monoclinic LiO$_8$V$_3$ (P2$_1$/m, No. 11); DFT (PBEsol) (remark: without LO-TO splitting); top zone-centre optical mode 1038 cm⁻¹
LiI (Fm-3m); PBE+D3; elastic stiffness c33 46.9 GPa; elastic stiffness c44 17.0 GPa; elastic stiffness c66 17.0 GPa; vs experiment: C44 = 13.5 GPa (single crystal, 298 K)
rhombohedral InNaO$_2$ (R$\bar{3}$m, No. 166); DFT-LDA; V/N 12 Å³/atom
gahnite (Al$_2$O$_4$Zn); r²SCAN+D4 (remark: without LO-TO splitting); top zone-centre optical mode 788 cm⁻¹; vs experiment: highest zone-centre phonon = 758 cm⁻¹ (single crystal, Raman)